Calculated properties

* NaZnInMoN4 in Pc, no. 7: DFT-HSE06 calculated bandgap energy 2.82 eV
* RbAlSi7P2 in P2_1/m, no. 11: DFT-HSE06 cell volume per atom 21.6 Å^3/atom
* Ag3Sn5P6 in I-43m, no. 217: r2SCAN+rVV10 ρ 5.72 g cm⁻³, signed distance to the hull of all other phases (positive above) 12 meV/atom, cohesive energy 3.48 eV per atom
* Pd2CuGa in I4/mmm: DFT-PBEsol compression modulus 184 GPa
* V5SbO15 in P4/n, no. 85: r2SCAN+rVV10 modulus of elasticity in shear 45 GPa, modulus of elasticity 105 GPa
* ordered IrSb2.25As0.75(11-20) surface in R3, no. 146: r2SCAN+rVV10 γ_surf 1.35 J/m^2
* BeGa4S7 in C2: DFT-r2SCAN compression modulus 51 GPa
* ordered In1.2Ga0.8Te5 in P4/m, no. 83: r2SCAN+rVV10 net magnetization 0.00 μ_B/atom
* KSi3As3 in Pmn2_1, no. 31: DD-r2SCANH with spin-orbit coupling calculated bandgap energy 1.68 eV
* K4Zn2Sn12Ge9 in P42/mmc: DFT-r2SCAN net magnetization 0.00 μ_B/atom
* 2H-LiNbS2, wavelength: 248: DFT-HSE06 index of refraction at λ = 248 nm (HSE06) 3.19, HSE06 birefringence at 248 nm 0.647
* Bi12TiO20 in I23, gap: HSE06, wavelength: 589, thickness: 500: HSE06 (with r2SCAN's spin-orbit coupling added) calculated Eg (with SOC) 3.24 eV, calculated offset of the smallest direct gap above the band gap in the presence of spin-orbit interaction 0.28 eV; vs expt.: band gap 3.1 eV (optical absorption edge)
* NbSbO5 in P2_1/c, no. 14: DFT-HSE06 formation energy per atom -2.02 eV per atom
* BONH2 in Cc, no. 9: DFT-r2SCAN formation energy per atom -1.23 eV per atom
* MgP2 in Pna2_1, no. 33: TASK calculated direct–fundamental bandgap difference (TASK) 0.19 eV
* Ti2NbC2 in C2/c: linear response in r2SCAN electron-phonon coupling parameter λel-ph 0.40
* SrMnTh2N5 in I4/mcm, no. 140: DFT-r2SCAN highest magnetic moment on any atom 1.41 Bohr magnetons, net magnetization 0.00 T, energy advantage of parallel spin alignment over the best alternative arrangement -15 meV per magnetic atom
* ordered GeAs0.5P0.5 in R3m, no. 160: DFT-HSE06 net magnetization 0.00 μ_B/atom
* LiNiSi in Pnma, (101) surface, no spin: DFT-r2SCAN vacuum work function 3.46 eV
* OsZnGaGe in P42nm: DFT-r2SCAN modulus of elasticity in shear 71.9 GPa, modulus of elasticity 184 GPa
* BaCdTe2 in P3m1, no. 156: DD-RSH-CAM with spin-orbit coupling calculated DD-RSH-CAM direct–fundamental gap difference Eg,dir − Eg 0.00 eV
* Ni3Zn in Pm-3m, no. 221: r2SCAN, quasi-harmonic to first order average linear CTE at room temperature (r2SCAN) 12.4 10⁻⁶/K, r²SCAN mean coefficient of linear thermal expansion (CLTE) between 300 and 1000 K 13.2 10⁻⁶/K, thermodynamic Gruneisen parameter γth at room temperature from the r2SCAN meta-GGA 1.96, r2SCAN thermal pressure coefficient at room temperature 6.96 MPa/K
* ordered Ga0.5Al0.5SiAs in P3m1, no. 156, temperature: 300: Boltzmann equation in r2SCAN avg. lattice thermal conductivity (LTC) at room temperature with the r2SCAN meta-GGA 46.8 W/(m·K), lattice thermal conductivity along the least conductive direction at room temperature (BTE, r2SCAN) 34.19 W/(m·K), anisotropy factor κ_lat(max)/κ_lat(min) at room temperature from the BTE with the r2SCAN meta-GGA 1.55, r2SCAN Boltzmann-equation mean phonon linewidth relative to frequency at room temperature 0.33 %, r2SCAN BTE coherent share of κ_lat at room temperature 0.30 %
* NaBiS2 in C2/c, (110) surface: DFT-r2SCAN IP 4.70 eV
* CrPd2 in Immm, no. 71, j: 0.2, double counting: fixed, bands: r2scan, kelvin: 600: r2SCAN+DMFT at 600 K with J = 0.2 eV and a fixed double counting, paramagnetic, with an assumed rate for phonons (remark: with mostly assumed scattering) paramagnetic ρ_DMFT(600 K) 40 μΩ·cm, Seebeck coefficient S of the paramagnetic phase at T = 600 K from DMFT 24 μV/K
* Sm2Zr3O9 in C2, no. 5: DFT-r2SCAN cell volume per atom 13.0 Å^3/atom
* CsIn3F6 in Fm-3m: r2SCAN+rVV10 calculated bandgap energy 0.00 eV
* HfTi2GeO8 in I-42m, no. 121: DFT-r2SCAN cell volume per atom 10.1 Å^3/atom
* orthorhombic perovskite lanthanum chromite: r2SCAN+U modulus of elasticity in shear 99 GPa, modulus of elasticity 252 GPa
* KAsP2O7 in P2_1/c, no. 14: HSE06, on the structure from r2SCAN, of the electrons alone, at long wavelengths optical birefringence from the HSE06 hybrid functional 0.033, refractive index n (HSE06) 1.614
* Cu2Zn3Ga in P-3m1, no. 164: DFT-r2SCAN cell volume per atom 13.2 Å^3/atom
* alpha-molybdenum monoboride: DFT-r2SCAN modulus of elasticity in shear 217 GPa, modulus of elasticity 533 GPa; vs expt.: Young's modulus 345 GPa (α, 298 K)